Crystal & Symmetry & System & Functional & Remark & Result & observed \\
\hline
Sr₃WN₃ & P6₃/m & - & r2SCAN & - & volume 20.8 Å³/atom & - \\
β-InSe & - & - & AMSET without the carriers' screening of phonons (r2SCAN's bands fitted to HSE06's, with spin-orbit coupling) & - & mobility of electrons at 600 K by AMSET 230 cm²/(V s); peak power factor with electrons at 600 K by AMSET 5.5 μW/(cm K²); Seebeck coefficient with 10¹⁹ electrons per cm³ at 600 K by AMSET -148 μV/K; peak figure of merit with electrons at 600 K for an assumed lattice 0.27; mobility of electrons at 600 K by AMSET along the second-best axis 200 cm²/(V s); rate at which polar phonons scatter electrons in the pure crystal at 600 K 53.5 per ps & - \\
ZnNiGeO4 & P4122 & (001) surface & r2SCAN+U & may be polar & surface energy 1.70 J/m2 & - \\
Zn₃In₂Te₆ & C2 & - & HSE06 & - & calculated band gap 1.77 eV & - \\
CaAuIn₂ & Cmcm & (021) surface plane & r2SCAN+rVV10 & - & surface energy 0.97 J/m2 & - \\
Ti₄Fe & I4/m & - & r2SCAN & - & formation energy -0.05 eV/atom & - \\
chrysoberyl (BeAl₂O₄) & - & - & r2SCAN+rVV10 & - & shear modulus 165 GPa; Young's modulus 403 GPa & shear modulus 160 GPa (single crystal, aggregate average of measured single-crystal elastic constants), Young's modulus 446 GPa \\
Cd4Se3S & Pmn21 & - & AMSET without the carriers' screening of phonons (r2SCAN's bands fitted to HSE06's, with spin-orbit coupling) & - & mobility of electrons at 300 K by AMSET 350 cm²/(V s); peak power factor with electrons at 300 K by AMSET 2.4 μW/(cm K²); Seebeck coefficient with 10¹⁹ electrons per cm³ at 300 K by AMSET -88 μV/K; peak figure of merit with electrons at 300 K for an assumed lattice 0.07; mobility of electrons at 300 K by AMSET along the second-best axis 342 cm²/(V s); rate at which polar phonons scatter electrons in the pure crystal at 300 K 34.9 per ps & - \\